Calculated properties

[PET-OMAD-S (machine-learned potential)] ordered Sn0.2Si0.7Ge0.1 (space group #8): volume = 22.8 A^3/atom
[r2SCAN-L] HfTi3Si2C6 (space group P3m1), +1.5% biaxial strain in the (0001) plane: volume = 12.9 A^3/atom
[r²SCAN] Pb3ZnSTe2Se (space group #6), under uniaxial strain of +2.4% in the [001] direction: volume = 31.7 A^3/atom
[MACE-MPA-0 (machine-learned potential)] ordered TiPtCuIn0.5Al0.5 (space group #115): volume = 15.3 A^3/atom
[rVV10] SiSH2 (space group #8): volume = 17.8 A^3/atom
[SevenNet-l3i5 (machine-learned potential)] ordered Ta0.5Nb0.5W4Mo (space group #2): volume = 16.4 A^3/atom
[PBEsol] GeS2 (space group P3121), -1.5% biaxial strain in the (0001) plane: volume = 22.0 A^3/atom [experiment: unstrained GeS2 (I-42d): volume 22.88 Å³/atom (diffraction)]
[r2SCAN+SOC] HfScPdAu3 (space group #44): volume = 17.8 A^3/atom